DFT results

We ran PET-MAD-S 1.6 (machine-learned potential) on Sn5Ge2Si3 (R3m) (remark: without LO-TO splitting) and found that its top zone-centre optical mode is 378 1/cm.
When selenium(VI) oxide (Pnna) is calculated with r2SCAN meta-GGA (remark: without LO-TO splitting), the top zone-centre optical mode is 766 1/cm.
When MgHgSe2 (I-42d) is calculated with r2SCAN meta-GGA (remark: without LO-TO splitting), the top zone-centre optical mode is 288 1/cm.
When Cd2Zn2S3Se (Pmm2) is calculated with DFT (PBEsol) (remark: without LO-TO splitting), the top zone-centre optical mode is 305 1/cm.
When L12 TiPd3 (Pm-3m) (+2% biaxial strain in the (001) plane) is calculated with HSE06 hybrid DFT (remark: without LO-TO splitting), the top zone-centre optical mode is 216 1/cm.
When TiTaMo2 (Fm-3m) is calculated with DFT-LDA (remark: without LO-TO splitting), the top zone-centre optical mode is 274 1/cm.
When Zn6S5Te (P3m1) is calculated with Stillinger-Weber (force field) (remark: without LO-TO splitting), the top zone-centre optical mode is 455 1/cm.
When WCu4Al (Cmmm) is calculated with MACE-MPA-0 (machine-learned potential) (remark: without LO-TO splitting), the top zone-centre optical mode is 310 1/cm.
We ran r2SCAN meta-GGA on 8H-ZnS (P63mc) (at 12 GPa) (remark: without LO-TO splitting) and found that its top zone-centre optical mode is 398 1/cm. In experiments on ZnS (F-43m) at ambient pressure, the highest zone-centre phonon is 277 cm⁻¹ (Raman scattering at room temperature).
When α-germanium(II) telluride (R3m) (strained +2.25% in shear between [0001] and [1-100]) is calculated with DFT (PBEsol) (remark: without LO-TO splitting), the top zone-centre optical mode is 122 1/cm. In experiments on unstrained GeTe (R3m), the highest zone-centre phonon is 123 cm⁻¹ (Raman).
When PtMnTe4 (P2/m) is calculated with rVV10 (remark: not the ground state; without LO-TO splitting), the top zone-centre optical mode is 207 1/cm.
We ran r2SCAN meta-GGA on LaSc2Ga3 (P4/mmm) ((001) in-plane biaxial strain of -1.6%) (remark: without LO-TO splitting) and found that its top zone-centre optical mode is 231 1/cm.